DSH predicts that SrGdF5 (P4/mmm) has a total magnetic moment per atom of 1.00 Bohr magnetons per atom.
PBEsol+SOC predicts that Mn2Fe3Ni5 (P4/mmm) has a total magnetic moment per atom of 1.29 Bohr magnetons per atom.
HSE06 gives UPTe (P4/nmm) (remark: doubtful: it relaxed to a cell whose proportions differ from the given one's by over 8%) a total magnetic moment per atom of 0.69 Bohr magnetons per atom. When UPTe (I4/mmm) is measured, the saturation moment per atom is 0.4567 μB (5 K, spontaneous moment from easy-axis magnetisation).
LDA predicts that CrBiO3 (Pm-3m) (on the lattice of TiBiO3) has a total magnetic moment per atom of 0.58 Bohr magnetons per atom. In experiments on unstrained CrBiO3 (C2/c), the saturation moment per atom is 0.01 μB (in a saturating field, approximate weak net moment of antiferromagnet, below 120 K).
AM05 gives BaRhF6 (R-3m) (remark: doubtful: the smearing may have much effect on the result) a total magnetic moment per atom of 0.12 Bohr magnetons per atom.
PBEsol gives RuFeP2 (P21/m) (+1% biaxial strain in the (001) plane) a total magnetic moment per atom of 0.06 Bohr magnetons per atom.
rev-vdW-DF2 predicts that Hf2VSe4Te2 (C2/m) (at 6 GPa) has a total magnetic moment per atom of 0.16 Bohr magnetons per atom.
PBEsol gives Co2Ni12CuAg (Cmmm) a total magnetic moment per atom of 0.65 Bohr magnetons per atom.
r²SCAN gives LiMnPO5 (P-1) a total magnetic moment per atom of 0.00 Bohr magnetons per atom.
r²SCAN gives Fe2InTaO6 (R3) (remark: doubtful: the run may have ended in a false, metastable or unconverged electronic or spin state) a total magnetic moment per atom of 0.01 Bohr magnetons per atom.
r²SCAN predicts that SrRuTeO6 (P312) has a total magnetic moment per atom of 0.22 Bohr magnetons per atom.
HSE06 predicts that EuHgPb (P63mc) has a total magnetic moment per atom of 2.34 Bohr magnetons per atom.